{"compound": "Cd3BeTe4", "space_group": "No. 215", "method": "PBEsol", "volume per atom [Å³/atom]": 31}
{"compound": "Au3Cu9Pd2", "space_group": "No. 139", "method": "SevenNet-l3i5 (machine-learned potential)", "S-wave velocity of the polycrystalline material [km s⁻¹]": 1.775, "θD from elastic constants [K]": 241.5}
{"compound": "AlWO4", "space_group": "No. 65", "method": "MS-PBEl", "electronic density of states near the Fermi level (within about 0.4 eV) [states/eV per atom]": 0.188}
{"compound": "ZrY2Mg6", "space_group": "No. 191", "method": "PET-OMat-S (machine-learned potential)", "volume per atom [Å³/atom]": 25}
{"compound": "Sc6Bi3Te2S", "space_group": "C2/m", "method": "r2SCAN+SOC", "calculated electronic band gap [eV]": 0.0}
{"compound": "AuPd2", "space_group": "No. 139", "system": "point defect Zr_Au, 1 in every 9 substituted", "method": "r2SCAN", "electronic density of states near the Fermi level (within about 0.4 eV) [states/eV per atom]": 0.913}
{"compound": "ZnZr6Sb2 (10-10) surface", "space_group": "No. 189", "system": "6.6 Å thin film", "method": "r2SCAN", "electronic density of states near the Fermi level (within about 0.2 eV) [states/eV per atom]": 1.338}
{"compound": "BaPtCu", "space_group": "P-6m2", "system": "La substituting for Ba, 1 in 8", "method": "r2SCAN", "electronic density of states near the Fermi level (within about 0.4 eV) [states/eV per atom]": 0.397}
{"compound": "SnAu8", "space_group": "No. 139", "method": "PET-OMat-S (machine-learned potential)", "VRH shear modulus G [GPa]": 6.22, "VRH-averaged elastic modulus E [GPa]": 18.32, "elastic stiffness constant C11 [GPa]": 133.4, "elastic stiffness constant C12 [GPa]": 107.8, "elastic stiffness constant C13 [GPa]": 110.1, "elastic stiffness constant C33 [GPa]": 124.2}
{"compound": "AuCo2Sc4 (0001) surface", "space_group": "No. 166", "system": "14.2 Å thin film", "method": "MS-B86bl", "electronic density of states near the Fermi level (within about 0.2 eV) [states/eV per atom]": 0.627}
{"compound": "Cr3TiTa2P3", "space_group": "No. 38", "method": "PBEsol+DMFT", "maximum long-time d-shell magnetic moment in the paramagnetic phase [Bohr magnetons]": 0.187, "maximum short-time (τ = 0) d-shell moment [Bohr magnetons]": 1.872, "ratio of the quasiparticle effective mass to the band mass": 1.165}
{"compound": "Al4Cu2Rh", "space_group": "No. 65", "system": "point defect Ag_Cu, 1 in every 8 substituted", "method": "LDA", "electronic density of states near the Fermi level (within about 0.4 eV) [states/eV per atom]": 0.231}
{"compound": "Pb4Sr4Si3Ge", "space_group": "No. 6", "method": "r2SCAN", "mass per unit volume [g/cm3]": 6.373, "average nearest-neighbor distance [Å]": 3.047, "unit-cell parameter a [Å]": 7.640, "unit-cell parameter b [Å]": 4.609, "lattice parameter c [Å]": 9.888, "β angle of the conventional unit cell [degrees]": 90.19}
{"compound": "BiCa2O4", "space_group": "No. 141", "system": "point defect Sb_Bi, 1 in every 4 substituted", "method": "TASK", "electronic density of states near the Fermi level (within about 0.4 eV) [states/eV per atom]": 0.251}
{"compound": "Pb2MgS2Se (11-20) surface", "space_group": "No. 156", "system": "8.1 Å thin film", "method": "r2SCAN", "electron affinity χ [eV]": 3.1}
{"compound": "Ca2Pd7GaP3", "space_group": "I-4m2", "system": "neutral Ca-on-Pd antisite (site 3 of 4), 26-atom cell, from the pure elements", "method": "WC", "remark": "doubtful: it includes the strain energy of another functional's geometry", "defect formation enthalpy ΔHf [eV]": 0.4}
{"compound": "Rh3GeBi2", "space_group": "Cmc21", "system": "(100) surface, 5.8 Å film", "method": "rev-vdW-DF2", "remark": "doubtful: it includes the strain energy of another functional's geometry", "γ_surf [J m-2]": 0.8}
{"compound": "Ga2Zn2Au5 (001) surface", "space_group": "No. 12", "system": "10.5 Å thin film", "method": "PBEsol", "γ_surf [J m-2]": 0.7}
{"compound": "2H-BaNiO3", "space_group": "P63/mmc", "method": "PBEsol+U", "volume per atom [Å³/atom]": 13, "lab value": "volume 13.20 Å³/atom (diffraction)"}
{"compound": "Al5Mg7Sr", "space_group": "No. 8", "system": "neutral point defect Va_Mg (next to 5 Al, 8 Mg and 1 Sr), 26-atom supercell, referenced to the pure elements", "method": "MACE-MPA-0 (machine-learned potential)", "defect formation enthalpy ΔHf [eV]": 0.9}
{"compound": "W2N3", "space_group": "P63/mmc", "system": "C substituting for N (3-fold site), 1 in 24", "method": "LDA", "electronic density of states near the Fermi level (within about 0.4 eV) [states/eV per atom]": 0.419}
{"compound": "CsTaP2O8", "space_group": "C2/m", "system": "F substituting for O (site 2 of 3), 1 in 24", "method": "PBEsol", "total magnetic moment per cell [Bohr magnetons]": 0.998, "highest spin moment of any atom [Bohr magnetons]": 0.166}
{"compound": "TaMn4Rh", "space_group": "F-43m", "system": "Ni substituting for Rh, 1 in 4", "method": "AM05", "remark": "doubtful: the average over energy may be far from the value at the Fermi level itself, and can even change the other way", "electronic density of states near the Fermi level (within about 0.4 eV) [states/eV per atom]": 1.339}
{"compound": "Al4Mg8Ca", "space_group": "No. 12", "system": "neutral point defect Ca_Al, 26-atom host supercell", "method": "r2SCAN", "mean outward relaxation of the nearest neighbours around the defect [Å]": 0.126, "maximum displacement of a host atom from its unrelaxed position [Å]": 0.172}
{"compound": "Sc2IrAl", "space_group": "P4/mmm", "method": "BEEF-vdW", "lowest optical phonon frequency at Γ (imaginary shown as negative) [cm^-1]": 132.2}
{"compound": "YCuO3", "space_group": "Pnma", "system": "neutral O vacancy (next to 1 Cu), 40-atom cell", "method": "SOGGA", "remark": "doubtful", "total magnetic moment per cell [Bohr magnetons]": 0.146, "highest spin moment of any atom [Bohr magnetons]": 0.308}
{"compound": "HfSn2F8", "system": "neutral point defect Va_Sn in a sheet, 33-atom supercell, referenced to the pure elements", "method": "SevenNet-l3i5 (machine-learned potential)", "defect formation enthalpy ΔHf [eV]": 3.4}
{"compound": "Pd2Cu7", "space_group": "P-31m", "method": "PBEsol", "electronic density of states near the Fermi level (within about 0.2 eV) [states/eV per atom]": 0.374}
{"compound": "Au5Hf (100) surface", "space_group": "No. 65", "system": "13.0 Å thin film", "method": "r2SCAN", "average nearest-neighbor distance [Å]": 2.830, "film thickness measured between the outermost atomic centers [Å]": 11.04, "shortest nearest-neighbor distance [Å]": 2.803}
{"compound": "CuSr2Ge2 (001) surface", "space_group": "No. 12", "system": "9.9 Å thin film", "method": "vdW-DF3-opt2", "electronic density of states near the Fermi level (within about 0.2 eV) [states/eV per atom]": 0.873}
{"compound": "Hf2Fe2Zn", "space_group": "P4/mbm", "system": "Co substituting for Fe, 1 in 12", "method": "r2SCAN", "remark": "doubtful", "total magnetic moment per cell [Bohr magnetons]": 16.45}
{"compound": "hcp gold (11-20) surface", "system": "4.3 Å thin film", "method": "LDA", "remark": "doubtful: it includes the strain energy of another functional's geometry", "γ_surf [J m-2]": 1.7, "lab value": "Au (Fm-3m): mean surface energy 1.41 J/m² (near melting point)"}